Simulation summary

Compound, Symmetry, Case, Functional, Remark, Result, experimental value
FeSi-type RuSi, P213, -, DFT-LDA, -, volume 12.7 Å³/atom, -
ordered Sn0.25Si0.75O2, P2/m, "+5.4% shear, axes [010] and [100]", GGA-PBEsol, -, mean distance to the nearest neighbour 1.800 Å; shortest distance from Sn to its first shell of neighbours 1.972 Å; longest distance from Sn to its first shell of neighbours 2.079 Å, -
C2 Ta1 Zr1, P4/mmm, -, PET-MAD-S 1.6 (machine-learned potential), -, lowest optical phonon at the zone centre (negative if imaginary) 155.5 cm⁻¹, -
Co2 Pd1 Si6, P-3m1, -, MACE-MPA-0 (machine-learned potential), without LO-TO splitting, highest zone-center phonon frequency 369 cm-1, -
fluorite ZrO2, -, -, GW (G0W0@PBE), -, theoretical smallest direct gap 5.032 eV, "ZrO2 (monoclinic, P21/c): smallest direct gap = 5.3 eV (electron energy loss spectroscopy)"
Bi1 Na1 O6 Ti2, P4/mmm, -, SevenNet-l3i5 (machine-learned potential), -, bulk modulus 181 GPa, -
N1 Y1, Fm-3m, at the lattice parameters of InN, GGA-PBE, -, theoretical band gap 0.00 eV, unstrained N1 Y1 (Fm-3m): band gap = 1.5 eV
Pb4SSe2Te, P3m1, -, HSE03, -, theoretical smallest direct gap 1.292 eV, -
Ir1 O5 W1, Amm2, -, r²SCAN, -, density of states within about 0.2 eV of the Fermi level 0.243 states/eV per atom, -
Mo1 Ru9, P-6m2, -, r²SCAN, -, density of states within about 0.2 eV of the Fermi level 0.823 states/eV per atom, -
F4 Na1 Sc1, P-6, "(11-20) biaxial strain, ε∥ = +2%, ε⊥ = 0", GGA-PBEsol, -, "energy relative to the unstrained cell 5.404 meV/atom; mean in-plane stress, positive in tension 4.006 GPa", -
Gd1 Ni1 Sb1, F-43m, -, GGA-PBEsol, -, theoretical band gap 0.26 eV, -
W, Im-3m, -, WC, -, bulk modulus 321 GPa, bulk modulus = 323 GPa (bcc)
BaSiN2, P-6m2, -, optB88-vdW, -, density of states within about 0.2 eV of the Fermi level 0.424 states/eV per atom; mean Fermi velocity 5.731 10⁵ m/s, -
Ag1 Cl1 In1 P1, P-6m2, 4 GPa, GGA-PBE, -, density of states within about 0.2 eV of the Fermi level 0.486 states/eV per atom; mean Fermi velocity 5.432 10⁵ m/s, -
rock salt HfN, -, -, PET-OMAD-S (machine-learned potential), -, formation energy -1.94 eV/atom, "formation enthalpy = -88.2 kcal/mol (B1, 298 K)"
Gd3CeO4, Amm2, -, SevenNet-0 (machine-learned potential), -, bulk modulus 99 GPa, -
ordered In0.5GaAl0.5O3, R3, -, GGA-PBEsol, -, lattice constant a 5.069 Å; lattice constant c 13.59 Å; density 6.215 g/cm³; mean distance to the nearest neighbour 1.932 Å; shortest distance from Ga to its first shell of neighbours 1.944 Å; longest distance from Ga to its first shell of neighbours 2.104 Å, -
ordered Ga0.25Al0.75N, P-43m, 16 GPa, GW (G0W0@PBE), -, theoretical band gap 4.89 eV, "Ga0.25Al0.75N (alloy, wurtzite, P63mc): band gap = 5.25 eV (film, 300 K, deep-UV photoluminescence)"
Ta1 W1, Cmmm, -, GGA-PBEsol, -, transverse speed of sound in a polycrystal 2.111 km/s; elastic Debye temperature 277.9 K, -
ordered W0.25Mo0.75N, P-3m1, under uniaxial strain of -1% in the [1-100] direction, DFT-LDA, -, lattice constant a 2.797 Å; lattice constant c 11.28 Å; density 11.39 g/cm³; mean distance to the nearest neighbour 2.141 Å; shortest distance from N to its first shell of neighbours 2.137 Å; longest distance from N to its first shell of neighbours 2.161 Å, -
Al1 Mn1, Pm-3m, -, PET-OMat-S (machine-learned potential), without LO-TO splitting, highest zone-center phonon frequency 342 cm-1, -
ordered Sn0.5Ge0.5, F-43m, -, PET-OMAD-S (machine-learned potential), -, volume 28.5 Å³/atom, -
Mg1 S1, P63mc, -, GGA-PBE, without LO-TO splitting, highest zone-center phonon frequency 389 cm-1, Mg1 S1 (Fm-3m): highest zone-centre phonon = 240 cm⁻¹ (infrared spectroscopy)
O6 Si2 Ti1, C2, -, rigid-ion Morse (force field), -, volume 14.4 Å³/atom, -
N5 Nb1 Zr4, R-3m, -, GGA-PBE, -, density of states within about 0.2 eV of the Fermi level 0.364 states/eV per atom, -
Pb6W2O10Br3Cl, Amm2, -1% uniaxial strain along [001], GGA-PBE, -, theoretical band gap 2.50 eV, -
C1 Si1, P-6m2, -, RPBE+D3, -, density of states within about 0.2 eV of the Fermi level 0.285 states/eV per atom; mean Fermi velocity 10.80 10⁵ m/s; energy relative to the Cm structure 568.0 meV/atom, -
Sc2InN3, I4/mmm, -, DFT-LDA, -, formation energy -1.51 eV/atom, -
Cd1 O1, -, freestanding sheet, DFT-LDA, -, work function 4.19 eV, -
Ni1 Pt2 Ru1, P4/mmm, -3.6% axial strain along [110] at fixed cross-section, GGA-PBEsol, doubtful, mean Fermi velocity 2.877 10⁵ m/s, -
ScInN2, R-3m, at 12 GPa, GGA-PBEsol, -, theoretical smallest direct gap 2.976 eV, -